{"formula": "trigonal In2Li(0001)", "sg": "No. 164", "case": "21.7 Å thin film", "xc": "GGA-PBE", "workfunction [eV]": 4.2}
{"formula": "rhombohedral CrCuS2", "sg": "No. 160", "case": "substitutional Te impurity at the S site (4-fold site), 1 in every 14 substituted", "xc": "AM05", "remark": "doubtful: it includes the strain energy of another functional's geometry", "substitutional energy [eV]": 1.5}
{"formula": "SnTi2S3Se3", "case": "2D sheet", "xc": "r²SCAN", "remark": "doubtful", "electron affinity [eV]": 5.8}
{"formula": "rocksalt YN(001)", "case": "7.4 Å thin film", "xc": "r²SCAN", "average nearest-neighbor distance [Å]": 2.371, "extent of the slab's atomic coordinates along the surface normal [Å]": 4.775, "separation of the closest pair of atoms [Å]": 2.355}
{"formula": "monoclinic Co3Pt2PdO6(010)", "sg": "No. 12", "case": "4.2 Å thin film", "xc": "DFT-LDA", "remark": "doubtful: it includes the strain energy of another functional's geometry", "γ_surf [J/m²]": 2.3}
{"formula": "orthorhombic PtBa2H6(110)", "sg": "No. 64", "case": "10.9 Å thin film", "xc": "r²SCAN", "electron affinity [eV]": 1.4}
{"formula": "tistarite (Ti2O3)", "xc": "r²SCAN", "remark": "doubtful", "density of states N(E) averaged over approximately EF ± 0.2 eV [states/eV per atom]": 0.274}
{"formula": "hexagonal NbMoN2", "sg": "No. 187", "case": "neutral missing Nb atom, supercell size: 36 atoms, reference: pure elements", "xc": "GGA-PBE", "defect formation enthalpy ΔHf [eV]": 0.3}
{"formula": "hexagonal AgScGe(10-10)", "sg": "No. 189", "case": "9.8 Å thin film", "xc": "GGA-PBEsol", "density of states N(E) averaged over approximately EF ± 0.2 eV [states/eV per atom]": 0.607}
{"formula": "Sb2Se2Te", "case": "Si substituting for Sb (next to 6 Se) in a sheet, under -1.6% of biaxial strain in its plane, 12.5% Si", "xc": "PW91", "remark": "doubtful", "net magnetic moment of the simulation cell (spin only) [μB]": 0.314, "max. atomic spin moment ms [μB]": 0.049}
{"formula": "monoclinic V2FeMnLi2O8", "sg": "No. 12", "xc": "DFT-LDA", "max. atomic spin moment ms [μB]": 4.179}
{"formula": "trigonal Sn2GeSTe2(11-20)", "sg": "No. 156", "case": "4.2 Å thin film", "xc": "GGA-PBEsol", "IP [eV]": 4.8}
{"formula": "monoclinic TiSc2SiO7(010)", "sg": "No. 8", "case": "4.3 Å thin film", "xc": "WC", "remark": "doubtful: it includes the strain energy of another functional's geometry", "γ_surf [J/m²]": 1.5}
{"formula": "orthorhombic ordered Hf0.5Zr0.5O2(100)", "sg": "No. 59", "case": "5.4 Å thin film", "xc": "GGA-PBE", "γ_surf [J/m²]": 1.7}
{"formula": "monoclinic ordered Ge0.8Si0.2", "sg": "No. 12", "case": "neutral Si-on-Ge antisite (site 3 of 4), 30 atoms/cell", "experiment": "undoped Ge0.8Si0.2 (diamond, random alloy, Fd-3m): band gap 0.85 eV (300 K)", "xc": "LAK", "computed maximum gap around the Fermi energy [eV]": 0.892, "computed HOMO-LUMO energy gap ΔEHL [eV]": 0.892}
{"formula": "AgBiS2", "sg": "R-3m", "case": "(11-20) surface, 4.0 Å film", "xc": "GGA-PBE", "IP [eV]": 4.7}
{"formula": "fcc Pd(001)", "case": "5.8 Å thin film", "experiment": "Pd (Fm-3m): work function 4.99 eV (value at 0 K, vacuum thermionic emission)", "xc": "r2SCAN+SOC", "workfunction [eV]": 5.1}
{"formula": "rhombohedral ordered InAs0.6Sb0.4", "sg": "No. 160", "xc": "MACE-MPA-0+D3(BJ) (machine-learned potential)", "modulus of rigidity (Hill average) [GPa]": 17.09, "Young's modulus E in the Hill approximation [GPa]": 45.95, "elastic stiffness c11 [GPa]": 79.63, "elastic stiffness c12 [GPa]": 37.93, "elastic stiffness c13 [GPa]": 32.02, "elastic stiffness c33 [GPa]": 80.40}
{"formula": "trigonal AlInPAs(11-20)", "sg": "No. 156", "case": "6.1 Å thin film", "xc": "HSE", "computed direct band gap [eV]": 2.092}
{"formula": "tetragonal PdCs2Br4", "sg": "No. 123", "xc": "GGA-PBE", "E_f [eV per atom]": -1.3}
{"formula": "TiSi2-type TiGe2(001)", "case": "8.7 Å thin film", "xc": "r²SCAN", "average nearest-neighbor distance [Å]": 2.612, "extent of the slab's atomic coordinates along the surface normal [Å]": 6.822, "separation of the closest pair of atoms [Å]": 2.562}
{"formula": "orthorhombic ordered Ga0.4Al0.6As", "sg": "No. 44", "xc": "GGA-PBEsol", "volume [Å3/atom]": 23}
{"formula": "hcp Fe(10-10)", "sg": "No. 194", "case": "4.3 Å thin film", "experiment": "Fe (Im-3m): mean surface energy 2.475 J/m² (extrapolated to 0 K, from the liquid's surface tension)", "xc": "GGA-PBE", "remark": "doubtful", "γ_surf [J/m²]": 3.1}
{"formula": "tetragonal In4SbAsP2", "sg": "No. 111", "xc": "PET-OMAD-S (machine-learned potential)", "polycrystalline P-wave velocity [km s⁻¹]": 4.090, "speed of sound (shear waves, polycrystal) [km s⁻¹]": 2.202, "Debye temperature from elastic constants [K]": 240.3}
{"formula": "cubic TiBaO3", "sg": "No. 221", "experiment": "band gap 3.41 eV (thermal gap from high-temperature equilibrium conductivity (above 600 C), conductivity minimum vs PO2)", "xc": "PBEsol+U", "computed band gap Eg [eV]": 1.8}
{"formula": "rhombohedral Ga2CS", "sg": "No. 160", "xc": "PET-MAD-S 1.6 (machine-learned potential)", "remark": "without LO-TO splitting", "highest-frequency Γ mode without LO–TO splitting [1/cm]": 646}
{"formula": "4Hb-TaSe2", "sg": "P63/mmc", "xc": "r²SCAN", "remark": "doubtful: it includes the strain energy of another functional's geometry", "E_f [eV per atom]": -0.9}
{"formula": "t-Te(10-11)", "case": "19.2 Å thin film", "experiment": "Te (hexagonal, P3121): work function 4.95 eV", "xc": "r²SCAN", "workfunction [eV]": 4.8}
{"formula": "3R-MoSSe", "sg": "R3m", "case": "sheet, 1 layer", "xc": "PBE+D3(BJ)", "cleaving energy [J/m²]": 0.6}
{"formula": "ZrTiSi2", "case": "(100) film, about 7 Å thick (on the ordered crystal's own axes)", "xc": "GGA-PBEsol", "density of states N(E) averaged over approximately EF ± 0.2 eV [states/eV per atom]": 0.609}
{"formula": "wurtzite AlP(10-10)", "case": "6.6 Å thin film", "xc": "PBE+D3(BJ)", "remark": "doubtful: it includes the strain energy of another functional's geometry", "γ_surf [J/m²]": 1.1}
{"formula": "trigonal Pb2AlCo2", "sg": "No. 164", "xc": "DFT-LDA", "incompressibility [GPa]": 69}